DFT results

Calculations on GaB2N2P [I-4m2] (on the lattice of AlB2N2P) with AM05 yield a directionally averaged hole effective mass (harmonic mean) of 0.326 m_0.

Calculations on periclase (MgO) with PET-OMAD-S (machine-learned potential) yield a mean atomic volume of 9.4 Å³ per atom. Measurements on it find a volume of 9.31 Å³/atom (296 K, diffraction).

With PET-OMAD-S (machine-learned potential), we obtain for hexagonal close-packed Mg an elastic stiffness constant C44 of 18.29 GPa, a maximum zone-centre vibrational frequency of the computational cell of 250.6 cm-1, a ν (Hill average) of 0.266, a longitudinal sound speed in the polycrystalline material of 5.853 km s⁻¹, a polycrystalline shear wave velocity of 3.303 km s⁻¹ and a θD from the mean sound velocity of 388.0 K. Experiment gives it a C44 of 16.4 GPa (single crystal, 298 K), a Poisson's ratio of 0.29 (isotropic), a longitudinal speed of sound of 5.77 km/s (polycrystal, 295 K), a transverse speed of sound of 3.05 km/s (polycrystal, 295 K) and a Debye temperature of 330 K (hcp, 298 K, calorimetric).

With DFT (PBEsol), we obtain for B2 BePd (remark: doubtful) a ⟨vF⟩ of 6.051 10⁵ m/s.

With DFT (r2SCAN), we obtain for B20 PtAl [P213] a density of states within about 0.2 eV of the Fermi energy of 0.193 states/eV per atom.

With rigid-ion Morse (force field), we obtain for delafossite CuAlO2 [R-3m] (at 6 GPa) a mean atomic volume of 9.5 Å³ per atom. Experimentally, CuAlO2 (R-3m) at ambient pressure has a volume of 10.04 Å³/atom (diffraction).

Calculations on rocksalt HfC with PET-MAD-S 1.6 (machine-learned potential) yield a longitudinal sound speed in the polycrystalline material of 5.998 km s⁻¹, a polycrystalline shear wave velocity of 3.735 km s⁻¹ and a θD from the mean sound velocity of 528.0 K. Experiment gives it a Debye temperature of 553 K (from elastic constants, per gram-atom basis, average or preferred value).

With DFT (PBEsol), we obtain for MoSi2-type Hf2Cu a product of resistivity and electron mean free path in the ab plane of 15.10 10⁻¹⁶ Ω m² and a ρ0 × λ (∥ c) of 23.52 10⁻¹⁶ Ω m².

Calculations on hexagonal W2TaC3 [P-6m2] with DFT (r2SCAN) yield a formation enthalpy of -0.26 eV/atom.

Calculations on delafossite CuScO2 [R-3m] with DFT (PBEsol) yield a shear modulus (VRH average) of 46.16 GPa, a VRH-averaged elastic modulus E of 125.5 GPa, an elastic stiffness constant C11 of 217.1 GPa, an elastic stiffness constant C12 of 72.31 GPa and an elastic stiffness constant C13 of 108.6 GPa.

With PET-OMAD-S (machine-learned potential), we obtain for bcc W (-1% isotropic strain within the (001) plane) a ΔE vs. the undeformed cell of 4.358 meV atom⁻¹ and a mean in-plane stress (negative in compression) of -4.481 GPa.

With GFN1-xTB (tight binding), we obtain for rocksalt TiN [Fm-3m] (ε = +2.4% along [111], all other strain components zero) a ΔE vs. the undeformed cell of 6.722 meV atom⁻¹ and a uniaxial stress σ (positive in tension) of 8.356 GPa.

Calculations on Pt2Cu3 [P-3m1] with PET-OMAD-S (machine-learned potential) yield a formation enthalpy of 0.16 eV/atom.

Calculations on cubic VZn3 [Pm-3m] (at 4 GPa) with DFT (LDA) yield a mean atomic volume of 12.4 Å³ per atom. When VZn3 (Pm-3m) at ambient pressure is measured, the volume is 14.24 Å³/atom (diffraction).

Calculations on trigonal CsAu3Te2 [P-3m1] with DFT (PBEsol) yield an incompressibility of 12 GPa.

With DFT (PBE), we obtain for L1₁-ordered PtCu (remark: doubtful) a density of states within about 0.2 eV of the Fermi energy of 0.442 states/eV per atom.

Calculations on CdCl2-type CdBr2 with PET-OMAD-S+D3(BJ) (machine-learned potential) yield an average κL at 300 K of 1.874 W/m·K, a 300 K lattice thermal conductivity (LTC) transverse to the c axis of 2.363 W/m·K, a κL,c(300 K) of 0.894 W/m·K and an isotropic average of the lattice thermal conductivity tensor at 300 K in the absence of isotopic disorder of 1.881 W/m·K.

Calculations on tetragonal Sc2InN3 [I4/mmm] (+2.4% [001] uniaxial strain) with hybrid DFT (HSE06) yield a computed Eg (direct) of 1.625 eV.

With DFT (PBEsol), we obtain for B2 YIr [Pm-3m] (remark: without LO-TO splitting) a highest optical phonon frequency at Γ of 150 cm-1.

Calculations on rhombohedral LiScS2 [R-3m] with MACE-MPA-0 (machine-learned potential) yield a formation enthalpy of -1.77 eV/atom.

Calculations on tetragonal ZrO2 [P42/nmc] (at 7.5 GPa) with HSEsol yield a computed band gap Eg of 5.65 eV. Experiment gives ZrO2 (tetragonal, P42/nmc) at ambient pressure a band gap of 5.8 eV.

Calculations on hexagonal LaScO3 [P-6m2] (at the lattice parameters of LaYO3) with HSEsol yield a computed band gap Eg of 2.83 eV. When unstrained LaScO3 (Pnma) is measured, the band gap is 6.0 eV (onset of optical conductivity).

With RPBE, we obtain for ScAlN2 [P-4m2] (on the lattice of GaAlN2) a computed band gap Eg of 2.04 eV.

Calculations on hexagonal CaZn5 [P6/mmm] with DFT (PBEsol) yield a calculated density of 6.054 g/cm³, a mean nearest-neighbour (NN) spacing of 2.656 Å, an a-axis lattice constant of 5.293 Å, a c-axis length of 4.149 Å and an average distance from the Ca site to its 18 nearest neighbors of 3.260 Å. In the lab, CaZn5 (P6/mmm) shows a = 5.405, c = 4.183 Å.

With rev-vdW-DF2, we obtain for hexagonal BN [P-6m2] an elastic stiffness constant C33 of 35.11 GPa, an elastic stiffness constant C44 of 5.86 GPa and a ν (Hill average) of 0.221. In the lab, BN (F-43m) shows a Poisson's ratio of 0.12 (single crystal, dense-aggregate value from single-crystal elastic constants).

Calculations on antifluorite Na2Se [Fm-3m] (+0.5% isotropic strain within the (111) plane) with DFT (PBEsol) yield a mean atomic volume of 26.0 Å³ per atom. Experiment gives unstrained Na2Se (Fm-3m) a volume of 26.31 Å³/atom (diffraction).

With DFT (r2SCAN), we obtain for rocksalt NiH an e-ph coupling constant of 0.234 and a mean free path le of conduction electrons at 300 K of 15.13 nm.

With PBE0, we obtain for tetragonal ScInN2 [P4/mmm] ([001]–[110] shear strain: +1.2%) a computed band gap Eg of 2.39 eV.

Calculations on cubic HfNiGe [F-43m] (-3.6% isotropic strain within the (001) plane) with WC yield an average electron effective mass of 0.67 m_0.

With DFT (LDA), we obtain for trigonal GaBPSb [P3m1] an average electron effective mass of 0.36 m_0.

Calculations on cubic Mo [Im-3m] (at 7.5 GPa) with spline MEAM (force field) yield a mean atomic volume of 15.4 Å³ per atom. When Mo (Im-3m) at ambient pressure is measured, the volume is 15.58 Å³/atom (diffraction).

Calculations on cubic Li3Sb (-0.8% isotropic strain within the (001) plane) with DFT (PBEsol) yield a lowest optical phonon frequency at Γ (imaginary shown as negative) of 174.0 cm-1.